Experimentally, La3LuSe6 (Pnnm) has a band gap of 1.26 eV (powder, diffuse reflectance).
Q: What does HSE06+D3 give for La3LuSe6 (Pnnm)?
A: The theoretical E<sub>gap</sub> is 0.84 eV.

Experiment gives KBH4 (P42/nmc) a = 4.684, c = 6.571 Å (low-temperature tetragonal, below 197 K).
Q: What does RPBE give for KBH4 (P42/nmc)?
A: The length of lattice vector a is 4.934 Å and the unit-cell edge length c is 6.907 Å.